formula, space group, case, functional, remark, result, observed
ScInN2, C2/m, +1.5% biaxial strain in the (001) plane, LDA, -, E_strained − E_unstrained 6.626 meV atom⁻¹; mean biaxial stress (tension positive) 6.234 GPa, -
β-SnTe, -, -, PBEsol, -, length of lattice vector a 6.285 angstrom; density 6.590 g/cm3; average nearest-neighbor distance 3.142 angstrom, "a = 6.313 Å (300 K), density 6.4 g/cm³ (rock salt, 300 K)"
ZnSnO₃, R3c, +1.5% axial strain in the [0001] direction, PBE, -, m_e* 0.17 mₑ, -
Ti2NbCN2, P-3m1, -3% biaxial strain in the (0001) plane, PBEsol, -, (0001) out-of-plane strain 2.646 %, -
PtGe₂, Pnnm, -, PET-MAD-S 1.6 (machine-learned potential), -, atomic volume 17.8 Å³ per atom, volume 17.39 Å³/atom (diffraction)
HfCl4, P2/c, +0.5% uniaxial strain along [001], PBE+D3(BJ), -, atomic volume 27.0 Å³ per atom, unstrained HfCl4 (P2/c): volume 27.35 Å³/atom (diffraction)
TiSnSe₄, Pmc2₁, -, rVV10, -, density 5.288 g/cm3; average nearest-neighbor distance 2.630 angstrom, -
SrAlSn, P6₃/mmc, -, PBEsol, -, bulk elastic modulus 43 GPa, -
TiO2, P42/nmc, -, PBE, -, atomic volume 10.2 Å³ per atom, TiO2 (P42/mnm): volume 10.41 Å³/atom (diffraction)
rock-salt TiC, Fm-3m, -, PBE, -, formation energy per atom -0.88 eV/atom, "formation enthalpy -43.9 kcal/mol, or -0.952 eV/atom (cubic face-centered)"
ordered Bi₂S₁.₅Te₁.₅, -, sheet, HSE06@PBE, -, theoretical min. direct gap 1.160 eV, -
hexagonal diamond Sn, P63/mmc, -, GFN1-xTB (tight binding), without LO-TO splitting, highest Γ-point phonon frequency 224 cm^-1, "Sn (β-Sn, I41/amd): highest zone-centre phonon 132.5 cm⁻¹ (Γ5 mode, neutron scattering)"